Computed values

Within DFT (r2SCAN), Mg3SeTe2 (space group C2/m) is found to have a mass density of 4.639 g/cm3, a mean nearest-neighbor separation of 2.847 Å, a cell parameter a of 21.26 Å, a b-axis lattice constant of 4.095 Å, a c of 7.098 Å and a β (conventional cell) of 109.4 degrees.
Within DFT (PBE), CrFeBP (space group Pmn21, no. 31) is found to have a calculated bandgap energy of 0.00 eV.
AlInGa2O6 (space group P-3m1, no. 164) was studied in DFT (PBE), where its cell parameter a equals 3.244 Å, its c equals 12.10 Å, its mass density equals 5.681 g/cm3, its mean nearest-neighbor separation equals 1.982 Å, its minimum first-shell coordination distance d_min of Ga equals 1.873 Å and its longest Ga bond length in the first coordination shell equals 2.020 Å.
Within PBE+D3(BJ), TaSe2 (space group P63/mmc, no. 194) (lattice parameters set to TaS2 values) (remark: without LO-TO splitting) is found to have a maximum zone-center phonon frequency (no LO-TO splitting) of 303 cm⁻¹.
Within r²SCANh, Pb2ZrTiSe6 (space group Cm, no. 8) is found to have a calculated bandgap energy of 0.97 eV.
Within GFN1-xTB (tight binding), bromargyrite (AgBr) (+1% (111) biaxial strain, out-of-plane dimension fixed) is found to have a minimum optical phonon frequency ω_min at the Γ point (imaginary modes negative) of 53.51 cm⁻¹.
La3Ge2N3O4 (space group I-4m2, no. 119) was studied in LAK, where its hole effective mass (harmonic mean over directions) equals 1.139 mₑ.
Within DFT (LDA), Ga5AlP6 (space group P3m1, no. 156) is found to have an electron effective mass of 0.16 mₑ.
A 2D form of SnS2 was studied in DFT (LDA), where its E_vac − E_CBM equals 5.40 eV.
Experiment gives unstrained SiO2 (P6222) a volume of 13.23 Å³/atom (diffraction). Within non-SCC DFTB (tight binding), SiO2 (space group P6222) (+1.5% uniaxial strain along [1-100]) is found to have a volume per atom of 13.1 Å3/atom.
Ge3Sn (space group Cm, no. 8) was studied in PET-MAD-S 1.6 (machine-learned potential), where its ΔEf equals 0.04 eV atom⁻¹.
MoNbSe4 (space group P-6m2, no. 187) was studied in PBE+D3(BJ), where its DOS within ~0.2 eV of EF equals 0.464 states/eV per atom.
Within DFT (PBEsol), Mn2STe (space group Pm, no. 6) (-0.75% strain applied along the [100] axis) is found to have a calculated bandgap energy of 0.21 eV.
Within DFT (PBE), HfNb2N3 (space group P-3m1, no. 164) (remark: doubtful: it includes the strain energy of another functional's geometry) is found to have a ΔEf of -1.23 eV atom⁻¹.
Within DFT (PBE), Mg2STe (space group P3m1, no. 156) (+2.4% isotropic strain within the (11-20) plane) is found to have a perpendicular strain ε⊥ along the (11-20) normal of -2.055 %.
Within PET-OMat-S (machine-learned potential), Ta3Nb4N7 (space group I4/mmm, no. 139) (I4/mmm ordering, 57% unlike pairs) (remark: without LO-TO splitting) is found to have a maximum zone-center phonon frequency (no LO-TO splitting) of 578 cm⁻¹.
Within DFT (PBEsol), Ba2LaNbO6 (space group C2/m, no. 12) (-3.6% (001) biaxial strain, out-of-plane dimension fixed) is found to have a hole effective mass (harmonic mean over directions) of 2.236 mₑ, a strain energy per atom of 38.22 meV atom⁻¹ and an average in-plane stress (tensile positive) of -11.57 GPa.
Ca3H2I4 (space group I4/mmm, no. 139) (at 3 GPa) was studied in r²SCAN+rVV10, where its volume per atom equals 33.1 Å3/atom.
CoNi3CuAl5 (space group P4mm, no. 99) was studied in SevenNet-0 (machine-learned potential), where its bulk elastic modulus equals 147 GPa.
Within PBE+D3(BJ), Bi7AsS4 (space group P3m1, no. 156) is found to have a ΔEf of -0.21 eV atom⁻¹.
Measurements on AlAs (F-43m) find a volume of 22.67 Å³/atom (diffraction). zinc-blende AlAs (space group F-43m, no. 216) was studied in DFT (PBE), where its volume per atom equals 23.6 Å3/atom.
TaZrTi2Si8 (space group Amm2, no. 38) was studied in PET-MAD-S 1.6 (machine-learned potential), where its shear modulus (VRH average) equals 94.87 GPa, its Hill Young's modulus EH equals 230.8 GPa, its Poisson's ratio from the Hill-averaged bulk and shear moduli equals 0.217, its polycrystalline longitudinal sound velocity equals 6.891 km/s, its polycrystalline transverse sound velocity equals 4.145 km/s and its Debye temperature (elastic) equals 555.3 K.
LiCu2H6 (space group P321, no. 150) was studied in PET-OMat-S (machine-learned potential), where its volume per atom equals 7.1 Å3/atom.
Within PET-OMAD-S+D3(BJ) (machine-learned potential), a sheet of Sb2Te3 (-0.5% biaxial strain in its plane) (remark: without LO-TO splitting) is found to have a maximum zone-center phonon frequency (no LO-TO splitting) of 186 cm⁻¹.
PbSi5Ge4C2 (space group Cm, no. 8) was studied in SCAN, where its DOS within ~0.4 eV of EF equals 0.090 states/eV per atom.
LaY5O9 (space group Cm, no. 8) (+1.6% isotropic strain within the (001) plane) was studied in PET-OMAD-S (machine-learned potential), where its strain energy per atom equals 5.405 meV atom⁻¹ and its average in-plane stress (tensile positive) equals 3.742 GPa.
Rb4AgInH8 (space group Cmmm, no. 65) was studied in WC, where its DOS within ~0.4 eV of EF equals 0.331 states/eV per atom.
In6AlP7 (space group R3m, no. 160) was studied in revPBE+D3(BJ), where its calculated minimum direct band gap equals 0.925 eV.
Within DFT (PBEsol), GaAlN2 (space group P3m1, no. 156) (+2% strain along the [11-20] axis, no transverse cell relaxation) (remark: without LO-TO splitting) is found to have a maximum zone-center phonon frequency (no LO-TO splitting) of 686 cm⁻¹.
Within AM05, LaGaGe (space group I41md) is found to have a volume per atom of 22.5 Å3/atom.
K2TaNbO6 (space group P4/mmm, no. 123) was studied in DFT (LDA) (remark: doubtful: it includes the strain energy of another functional's geometry), where its relative total energy (Amm2 phase taken as zero) equals -1.77 meV atom⁻¹.
Within DFT (PBEsol), Li6TeO6 (space group R-3, no. 148) (+3.6% isotropic strain within the (0001) plane) is found to have an electron effective mass of 0.70 mₑ.